hybrid DFT (HSE06) run on In2P2O7 in P21/c finished: calculated least direct gap = 4.79 eV, calculated band gap with spin-orbit coupling = 4.75 eV
DFT (r2SCAN) run on HgSO4 in Pmn21, (010) surface finished: surface energy = 0.30 J/m²
DFT (r2SCAN) run on GaZrTaO6 in P321 finished: shear modulus = 97 GPa, Young's modulus = 254 GPa
r2SCAN+rVV10 run on NiPt2 in P-3m1 finished: shear modulus = 98 GPa, Young's modulus = 259 GPa
DFT (r2SCAN) run on LuY3Ti4O14 in C2/c finished: volume = 11.6 Å³ per atom
r2SCAN+rVV10 run on ZrTiO4 in P2/c finished: shear modulus = 46 GPa, Young's modulus = 129 GPa; vs expt.: ZrTiO4 (alloy, Pbcn): Young's modulus 161 GPa (impulse excitation on ceramics of several porosities)
r2SCAN+rVV10 run on Li3I2Br in Cmc21, (100) surface finished: ionization energy = 7.10 eV
hybrid DFT (HSE06) run on Sr2LaAlO5 in Ima2 finished: magnetic moment = 0.00 μB per atom
DFT (r2SCAN) run on Th5Si4 in Pnma finished: shear modulus = 40 GPa, Young's modulus = 104 GPa
DFT (r2SCAN) run on Ti2IrPd2 in I4/mmm, (110) surface finished: surface energy = 1.55 J/m²
r2SCAN+rVV10 run on Ge2SiSe4Br4 in P2221, (001) facet finished: surface energy = 0.11 J/m²
r2SCAN+rVV10 run on Ba2Ta2O7 in Cmcm, (010) facet finished: surface energy = 0.51 J/m²
DFT (PBEsol) run on La4CuGaAs2F2 in P63/mmc finished: magnetic moment = 0.00 μB per atom
r2SCAN+U run on GdAg7Mn7InF48 in P1 finished: volume = 13.2 Å³ per atom
r2SCAN+U run on La14Zn10O31 in Pm finished: formation energy = -2.95 eV per atom
r2SCAN+rVV10 run on InGaAs2 in Pmc21 finished: density = 5.51 g/cm³, energy above competing phases = 25 meV/atom, cohesive energy = 3.33 eV/atom
HSEsol run on PbIn15Se8S16 in Pm finished: magnetic moment = 0.00 μB per atom
HSE06, as a correction to r2SCAN run on Cs2Li2SeS in C2/m, (100) facet (remark: the crystal distorts in a learned potential) finished: electron affinity by HSE06 = 2.36 eV, ionisation energy by HSE06 at the most stable face = 4.87 eV
G0W0@r2SCAN run on cubic perovskite CsCdF3 in Pm-3m finished: calculated excess of the least direct gap over the band gap by G0W0, before the exciton = 1.47 eV
r2SCAN+rVV10 run on In4SnSe2S6 in Cm, interstitial Ag atom (Ag_i) (remark: may include the filling of a band) finished: binding energy of one added Ag atom = 0.17 eV
r2SCAN+rVV10 run on Sc4Mg3CdSb4Te4 in P4/mmm finished: volume = 26.0 Å³ per atom
G0W0@r2SCAN (with r2SCAN's spin-orbit coupling added) run on AgAu2Sc2InO6 in C2/m finished: calculated least direct gap by G0W0 with spin-orbit coupling = 2.50 eV, calculated excess of the least direct gap over the band gap by G0W0 with spin-orbit coupling = 0.15 eV
DFT (r2SCAN) run on germanium nitride in P-6 finished: formation energy = -0.04 eV per atom; vs expt.: Ge3N4 (phase not stated): formation enthalpy -65.27 kJ/mol (298 K)
DFT (r2SCAN) run on Os5ZnAl7 in I4mm finished: volume = 13.7 Å³ per atom